[HSE] Bi2ScSbSe2Te4, 2D slab, +3% biaxial strain in its plane (remark: doubtful): electron affinity χ = 4.76 eV
[GGA-PBEsol] Ba2RuSnO6 [Fm-3m, #225], at 6 GPa: net magnetic moment μ = 0.20 μB/atom
[GGA-PBEsol] anatase-type tin dioxide, on the lattice of ZrO2: mean nearest-neighbour distance = 2.073 angstrom, ⟨d⟩ from the Sn site to its 6 NNs = 2.089 angstrom
[GGA-PBE] WMoC [Pna2_1, #33]: density of states within about 0.4 eV of the Fermi energy = 0.534 states/eV per atom
[rev-vdW-DF2] ordered GeS0.125Se0.875 [Pm, #6], -1.2% biaxial strain in the (001) plane: E_strain = 2.251 meV per atom, average in-plane stress (σ_xx + σ_yy)/2 (tensile > 0) = -1.244 GPa
[optB88-vdW] Ge3Sb2Se3Te3 [C2/m, #12]: density of states within about 0.4 eV of the Fermi energy = 0.261 states/eV per atom
[r²SCAN] Ti4GeSi7 [C2]: theoretical band gap E_g = 0.00 eV
[PET-OMat-S (machine-learned potential)] CoAuAg2 [Pmm2, #25]: cell volume per atom = 16.3 Å³/atom
[GGA-PBEsol] NaLaSn2O6 [I-42m, #121]: theoretical band gap E_g = 1.98 eV
[GGA-PBEsol] InSbS3, 2D slab, on the lattice of BiSbS3 (remark: doubtful): electron affinity χ = 5.46 eV
[GGA-PBEsol] V3P2Se3 [P-62m, #189]: cell volume per atom = 15.7 Å³/atom
[LDA (VWN)] Mn3Cu3Sn2 [P4mm, #99]: density of states within about 0.2 eV of the Fermi energy = 0.739 states/eV per atom, spin polarisation of the electronic states near the Fermi level = -18.79 %, highest spin magnetic moment among all atomic sites = 2.588 Bohr magnetons
[HSEsol] NiSnO2Cl2, sheet, -0.75% uniaxial strain along a shortest lattice vector (remark: doubtful): ionization potential (IP) = 5.66 eV
[PBE+D3] Ga2PN [Ima2, #46], Ima2 order: theoretical band gap E_g = 0.00 eV
[GW (G0W0@PBE)] ordered In0.5Ga0.5N [P3m1, #156], +0.5% biaxial strain in the (10-10) plane: theoretical lowest direct bandgap = 0.459 eV [expt.: In0.5Ga0.5N (alloy, wurtzite, P63mc): band gap 1.75 eV (film, 295 K, optical absorption)]
[GGA-PBE] Ti4CN3 [P4/mmm, #123], -1% uniaxial strain along [001]: avg. transverse strain ε_T = 0.199 %
[GGA-PBEsol] InAlSe3 [P6_3/mmc, #194]: cell volume per atom = 24.1 Å³/atom
[GGA-PBEsol] orthorhombic Ca2Si [Pnma] (remark: doubtful: the gap is so narrow that the bands may be crossed or inverted): theoretical band gap E_g = 0.14 eV [expt.: band gap 0.9 eV (298 K, from conductivity slope or optical absorption edge, not stated which)]
[r²SCAN] ordered Ge1.5Si1.5N4 [Imm2, #44], +1.5% biaxial strain in the (100) plane: cell volume per atom = 9.3 Å³/atom
[r²SCAN] Ba2H3NS6 [P-62m, #189] (remark: without LO-TO splitting): maximum zone-center phonon frequency (no LO-TO splitting) = 2637 cm-1
[SevenNet-0 (machine-learned potential)] As2Os2O7 [Fd-3m, #227]: cell volume per atom = 11.8 Å³/atom
[GGA-PBE] InCrCN [P4/mmm, #123]: ΔH_f = 0.77 eV/atom
[PET-MAD-S 1.6 (machine-learned potential)] Si4Ge2CSn [P3m1], P3m1 order with 8% unlike pairs: energy relative to the P3m1 ordering with 31% unlike pairs = -49.35 meV per atom
[MACE-MPA-0 (machine-learned potential)] BiIn3Se3Te3, sheet: ΔH_f = -0.38 eV/atom
[GGA-PBEsol] CaCu5-type LaCo5, +0.8% biaxial strain in the (11-20) plane: net magnetic moment μ = 1.13 μB/atom [expt.: unstrained LaCo5 (P6/mmm): saturation moment per atom 1.21 μB]
[SCAN] CaCdAsCl [P-6m2, #187]: cell volume per atom = 28.3 Å³/atom
[revPBE] trigonal barium disilicide, -3% biaxial strain in the (0001) plane: lowest optical-branch frequency at the BZ center (negative for an imaginary mode) = 131.3 cm-1
[GGA-PBE] ordered Sc0.8In0.2N [R-3m, #166]: a = 3.231 angstrom, unit-cell parameter c = 39.28 angstrom, volumetric mass density = 5.117 g/cc, mean nearest-neighbour distance = 2.268 angstrom
[MACE-MPA-0 (machine-learned potential)] TiTaGe2 [R-3m, #166] (remark: without LO-TO splitting): maximum zone-center phonon frequency (no LO-TO splitting) = 249 cm-1
[SCAN] HfZrW2Mo2 [Imm2, #44], +2.25% biaxial strain in the (001) plane, other dimensions held: density of states within about 0.2 eV of the Fermi energy = 0.479 states/eV per atom
[GGA-PBE] Fe2CoPd [P4/mmm]: a = 2.743 angstrom, unit-cell parameter c = 6.749 angstrom, volumetric mass density = 9.062 g/cc, mean nearest-neighbour distance = 2.516 angstrom, shortest Fe–X distance (X in the first shell) = 2.457 angstrom, first-shell Fe bond distance (max.) = 3.018 angstrom
[LDA] CoSe (cobalt(II) selenide) [P6_3/mmc, #194], +1.5% uniaxial strain along [0001], other dimensions held (remark: doubtful): average Fermi velocity = 3.173 10⁵ m/s